Simulation summary

tetragonal CaMn<sub>2</sub>Si<sub>2</sub> (I4/mmm)
functional: DFT-r2SCAN
volume: 17.6 Å³/atom

tetragonal Cd<sub>2</sub>(BF<sub>4</sub>)As (I-42d)
functional: r2SCAN+rVV10
volume: 20.3 Å³/atom

trigonal BaGa<sub>2</sub>H (P3m1)
functional: DFT-PBEsol
net magnetic moment: 0.00 μB/atom

WO3 (P2/c)
functional: DFT-r2SCAN
net magnetic moment: 0.00 μB/atom

tetragonal Cu<sub>2</sub>ZnSiTe<sub>4</sub> (I-4)
functional: DFT-HSE06
computed least direct gap: 1.55 eV
density: 5.63 g/cm³
energy above competing phases: -11 meV/atom
measured: Cu2ZnSiTe4 (stannite, I-42m): band gap 1.47 eV (300 K, direct); Cu2ZnSiTe4 (tetragonal): density 5.795 g/cm³ (from X-ray cell)

trigonal Ba<sub>9</sub>Sn<sub>5</sub>Br<sub>16</sub> (P3m1)
functional: DFT-r2SCAN
formation energy: -2.08 eV/atom

cubic Bi<sub>2</sub>Ru<sub>2</sub>O<sub>7</sub> (Fd-3m)
functional: DFT-r2SCAN
volume: 12.5 Å³/atom

orthorhombic Zn<sub>4</sub>In<sub>2</sub>As<sub>3</sub>I<sub>5</sub> (Pmm2)
functional: DD-r2SCANH with spin-orbit coupling
excess of the least direct gap over the band gap by DD-r2SCANH: 0.00 eV

SrPbCu4O4 (P-1)
functional: r2SCAN+U
formation energy: -1.23 eV/atom

zinc-blende BeS
functional: r2SCAN's harmonic phonons
zero-point shift of the gap at a fixed lattice, with r2SCAN's phonons: -208 meV
shift of the gap at 300 K at a fixed lattice, with r2SCAN's phonons: -255 meV

monoclinic LaGdCuTiO<sub>6</sub> (Pc)
functional: r2SCAN+U, with HSE06's ε∞
static dielectric constant: 44.5

C54 NbSi2 (Fddd)
functional: DFT-r2SCAN
shear modulus: 130 GPa
Young's modulus: 310 GPa
measured: NbSi2 (P6222): shear modulus 153.2 GPa (single crystal, resonant ultrasound spectroscopy), Young's modulus 362 GPa

NaYAg3Sc3S8 (R-3m)
functional: DFT-r2SCAN
formation energy: -1.57 eV/atom

cubic Ti<sub>2</sub>RuRh (Fm-3m)
functional: DFT-PBEsol
volume: 14.3 Å³/atom

rhombohedral ZnGe<sub>2</sub>Se (R3m)
functional: HSE06 with spin-orbit coupling where it matters, at 300 K
density-of-states mass of the electrons in HSE06: 0.48 mₑ

MgZrTiB₆ (P6mm, No. 183)
functional: DFT-r2SCAN
volume: 9.5 Å³/atom

orthorhombic W<sub>5</sub>Mo (131) (Cmmm)
functional: r2SCAN+rVV10
surface energy: 3.84 J/m2

cubic Ag<sub>2</sub>BiNi<sub>3</sub>O<sub>8</sub> (P4<sub>3</sub>32), temperature: 300
functional: Boltzmann equation in PET-OMat, on a structure that the potential relaxed and DFT didn't
share of the lattice thermal conductivity that is tunnelling between modes at 300 K by the Boltzmann equation in a learned potential: 32.00 %
share of the heat-carrying phonons' scattering that is by four-phonon collisions at 300 K by the Boltzmann equation in a learned potential: 6.0 %
free path beyond which half of the heat is carried at 300 K by the Boltzmann equation in a learned potential: 13.9 nm
lattice thermal conductivity along a at 300 K by the Boltzmann equation in a learned potential: 1.41 W/(m K)
lattice thermal conductivity along b at 300 K by the Boltzmann equation in a learned potential: 1.41 W/(m K)
lattice thermal conductivity along c at 300 K by the Boltzmann equation in a learned potential: 1.41 W/(m K)

rhombohedral Si(BO<sub>3</sub>)F (R3)
functional: DFT-r2SCAN
volume: 15.6 Å³/atom

rhombohedral BiSb<sub>3</sub>Te<sub>6</sub> (R-3m), temperature: 600, bands: hse06, carriers: holes, doping: 19
functional: strained cells' stresses (r2SCAN+rVV10)
longitudinal modulus, as AMSET was given it: 57 GPa

rhombohedral Ti<sub>8</sub>C<sub>3</sub>N<sub>5</sub> (R-3m)
functional: DFT-r2SCAN
net magnetic moment: 0.00 μB/atom

Si2BAsO8 (P-4)
functional: DFT-r2SCAN
shear modulus: 36 GPa
Young's modulus: 82 GPa

cubic Mn<sub>3</sub>Fe<sub>4</sub>Co<sub>8</sub>Zn (Pm-3m)
functional: DFT-r2SCAN
largest atomic moment: 3.20 μB
magnetisation: 2.11 T
size of the spin polarisation at Fermi level: 53 %
lead of parallel spins over the best other order: 243 meV per magnetic atom

monoclinic Y<sub>4</sub>ZrRh<sub>2</sub>N (C2/c), spin-orbit: if heavy
functional: DFT-r2SCAN
phonon-limited resistivity at 300 K along the best direction in r2SCAN, with any correction for spin-orbit coupling: 107.83 μΩ cm
ratio of the highest to the lowest resistivity by direction in r2SCAN, with any correction for spin-orbit coupling: 1.70
phonon-limited resistivity at 77 K by Ziman's formula in r2SCAN, with any correction for spin-orbit coupling: 24.11 μΩ cm
rise of the phonon-limited resistivity with temperature at 300 K in r2SCAN, with any correction for spin-orbit coupling: 0.358 % per K
Drude lifetime of the electrons at 300 K in r2SCAN, with any correction for spin-orbit coupling: 10.0 fs
plasma energy in r2SCAN, with any correction for spin-orbit coupling: 1.90 eV

Tl2CdSiS4 (I-42m)
functional: r2SCAN+rVV10
density: 5.84 g/cm³
energy above competing phases: 14 meV/atom
cohesive energy: 3.60 eV/atom

alpha-Hg2MoO4 (C2/c)
functional: r2SCAN+rVV10
volume: 15.9 Å³/atom

perovskite CaMnO<sub>3</sub> (Pnma)
functional: PBEsol, at 300 K with vibrations
volume at 300 K with vibrations by PBEsol: 10.21 Å³ per atom

orthorhombic TiP<sub>2</sub>O<sub>6</sub>S (010) (Fdd2)
functional: r2SCAN+rVV10
surface energy: 0.66 J/m2

trigonal Tl<sub>2</sub>O (P-3m1)
functional: HSE06+D3
computed band gap: 0.69 eV

trigonal TaSi<sub>2</sub>P<sub>4</sub> (0001) (P-3m1)
functional: r2SCAN+D4
surface energy: 0.15 J/m2

scheelite-type LuVO<sub>4</sub> (I4<sub>1</sub>/a)
functional: perturbation theory (r2SCAN)
electronic permittivity, as AMSET was given it: 4.8

tetragonal LuCuAl<sub>4</sub> (118) (I4/mmm)
functional: DFT-r2SCAN
work function: 4.01 eV